Simulation summary

According to PET-MAD-S 1.6 (machine-learned potential), Cs₂PoI₆ (I4/m) (remark: doubtful) has an atomic volume of 47.4 A^3/atom. In the lab, Cs2PoI6 (Fm-3m) shows a volume of 45.52 Å³/atom (diffraction). According to PBEsol, Ga₂Al₂N₃P (P3m1) (remark: doubtful) has an electron-phonon resistivity at 300 K of 35.0 μΩ-cm. According to HISS+SOC, Fr₂LiTl₃Cl₆ (Amm2) has a calculated minimum direct band gap of 3.786 eV. According to PET-OMat-S (machine-learned potential), Cs4Na2Li2TeSe3 (Fmm2) (at 4.5 GPa) (remark: without LO-TO splitting) has a highest phonon wavenumber at q = 0 (without LO–TO splitting) of 324 cm^-1.